rhombohedral tetraaluminium tricarbide / PBEsol (remark: without LO-TO splitting) / maximum zone-center phonon frequency (no LO-TO splitting) 860 cm^-1 [observed: highest zone-centre phonon 864.4 cm⁻¹ (powder, Raman)]
D022 titanium trialuminide (space group I4/mmm) / PBEsol (remark: without LO-TO splitting) / maximum zone-center phonon frequency (no LO-TO splitting) 350 cm^-1
rock-salt lanthanum monoselenide (space group Fm-3m) / r2SCAN (remark: without LO-TO splitting) / maximum zone-center phonon frequency (no LO-TO splitting) 180 cm^-1
K2CaF4 (space group I4/mmm) / SevenNet-l3i5 (machine-learned potential) (remark: without LO-TO splitting) / maximum zone-center phonon frequency (no LO-TO splitting) 414 cm^-1
lithium hydrogen fluoride (space group R-3m) / PET-OMAD-S (machine-learned potential) (remark: without LO-TO splitting) / maximum zone-center phonon frequency (no LO-TO splitting) 1799 cm^-1
HfTiGe2Si2 (space group F222) / PET-MAD-S 1.6 (machine-learned potential) (remark: without LO-TO splitting) / maximum zone-center phonon frequency (no LO-TO splitting) 357 cm^-1
cuprite-type disilver oxide / PBEsol (remark: without LO-TO splitting) / maximum zone-center phonon frequency (no LO-TO splitting) 566 cm^-1 [observed: highest zone-centre phonon 540 cm⁻¹ (powder, 300 K, far-infrared absorption)]
ScInN2 (space group R-3m) / PBEsol (remark: without LO-TO splitting) / maximum zone-center phonon frequency (no LO-TO splitting) 580 cm^-1
AlB2-type hafnium diboride, at 10 GPa / PBEsol (remark: without LO-TO splitting) / maximum zone-center phonon frequency (no LO-TO splitting) 858 cm^-1
hexagonal La2O3 (space group P-3m1), -0.5% uniaxial strain along [11-20] / PBEsol (remark: without LO-TO splitting) / maximum zone-center phonon frequency (no LO-TO splitting) 439 cm^-1 [observed: unstrained La2O3 (P-3m1): highest zone-centre phonon 408 cm⁻¹ (single crystal, Raman spectroscopy)]
TiMo2Al (space group P4/mmm) / PET-OMAD-S (machine-learned potential) (remark: without LO-TO splitting) / maximum zone-center phonon frequency (no LO-TO splitting) 362 cm^-1
TiAgAl2 (space group P-6m2) / PET-OMat-S (machine-learned potential) (remark: without LO-TO splitting) / maximum zone-center phonon frequency (no LO-TO splitting) 318 cm^-1
Y3GaN4 (space group P-4m2) / PBEsol (remark: without LO-TO splitting) / maximum zone-center phonon frequency (no LO-TO splitting) 602 cm^-1
hexagonal close-packed elemental ruthenium / PBEsol (remark: without LO-TO splitting) / maximum zone-center phonon frequency (no LO-TO splitting) 266 cm^-1
hcp rhenium (space group P6_3/mmc) / PBEsol (remark: without LO-TO splitting) / maximum zone-center phonon frequency (no LO-TO splitting) 116 cm^-1
Al4PAs3 (space group I-42m) / PET-OMAD-S (machine-learned potential) (remark: without LO-TO splitting) / maximum zone-center phonon frequency (no LO-TO splitting) 401 cm^-1
SrIn4 (space group I4/mmm) / PBEsol (remark: without LO-TO splitting) / maximum zone-center phonon frequency (no LO-TO splitting) 177 cm^-1
GaAl2N3 (space group P3m1) / PBEsol (remark: without LO-TO splitting) / maximum zone-center phonon frequency (no LO-TO splitting) 773 cm^-1
LaAg (space group Pm-3m) / PBEsol (remark: without LO-TO splitting) / maximum zone-center phonon frequency (no LO-TO splitting) 104 cm^-1
Rh3Ag (space group P4/mmm) / r2SCAN (remark: without LO-TO splitting) / maximum zone-center phonon frequency (no LO-TO splitting) 245 cm^-1
GaScN2 (space group R3m), constrained to the GaAlN2 lattice / CHGNet 0.3.0 (machine-learned potential) (remark: without LO-TO splitting) / maximum zone-center phonon frequency (no LO-TO splitting) 708 cm^-1
Li2CaPbO4 (space group I-42m) / MACE-MPA-0 (machine-learned potential) (remark: without LO-TO splitting) / maximum zone-center phonon frequency (no LO-TO splitting) 504 cm^-1
NaCl-type thallium monoiodide / PBEsol (remark: without LO-TO splitting) / maximum zone-center phonon frequency (no LO-TO splitting) 55 cm^-1 [observed: TlI (CsCl type, Pm-3m): zone-centre TO phonon 52 cm⁻¹]
KSnP (space group P6_3mc) / PBEsol (remark: without LO-TO splitting) / maximum zone-center phonon frequency (no LO-TO splitting) 311 cm^-1